wurtzite cadmium selenide [P6₃mc]
functional: WC
calculated VBM–CBM gap: 0.52 eV
experimental value: band gap = 1.75 eV (hexagonal)

rock-salt sodium bromide [Fm3̄m]
functional: HSE06@PBE
calculated VBM–CBM gap: 5.31 eV
experimental value: band gap = 7.4 eV

Ga3AlP4 [Amm2], -0.75% biaxial strain in the (001) plane
functional: GFN1-xTB (tight binding)
volume per atom: 22.0 Å^3/atom

Co3Mn [Pm-3m]
functional: DFT-PBE
remark: doubtful
N(E) within ~0.2 eV of EF: 1.105 states/eV per atom
mean Fermi speed: 2.578 10⁵ m/s
spin polarisation near the Fermi level: 66.74 %
largest atomic spin magnetic moment: 2.683 Bohr magnetons
experimental value: Co0.75Mn0.25 (alloy, Fm-3m): ordered moment = 0.6 μB (for Co, average moment)

CrB-type tungsten monoboride
functional: PW91
N(E) within ~0.2 eV of EF: 0.402 states/eV per atom
mean Fermi speed: 6.637 10⁵ m/s

GeBi₂Te₄, nanosheet, +1.6% uniaxial strain in its plane, at right angles to a shortest lattice vector
functional: GLLB-SC
electron band mass: 0.13 mₑ

Al₂GaInN₄ [P4̄2m]
functional: HSE06@PBE
calculated minimum vertical band gap: 3.118 eV

lead telluride [P6₃/mmc]
functional: r2SCAN+rVV10
calculated minimum vertical band gap: 0.413 eV
experimental value: PbTe (rocksalt, Fm-3m): smallest direct gap = 0.32 eV (300 K, direct)

B1 chromium nitride
functional: DFT-PBEsol
remark: not the ground state
volume per atom: 8.3 Å^3/atom
experimental value: volume = 8.92 Å³/atom (diffraction)

calcium bromide chloride [P2/m]
functional: PBE+D3(BJ)
remark: doubtful
directional harmonic mean hole mass ⟨1/mh*⟩⁻¹: 1.450 mₑ

LaPb3 [Pm-3m]
functional: MACE-MPA-0 (machine-learned potential)
volume per atom: 30.5 Å^3/atom
experimental value: volume = 30.16 Å³/atom (diffraction)

InS, sheet, +1.5% uniaxial strain in its plane, at right angles to a shortest lattice vector
functional: DFT-PBE
remark: without LO-TO splitting
highest Γ-point phonon frequency: 275 cm⁻¹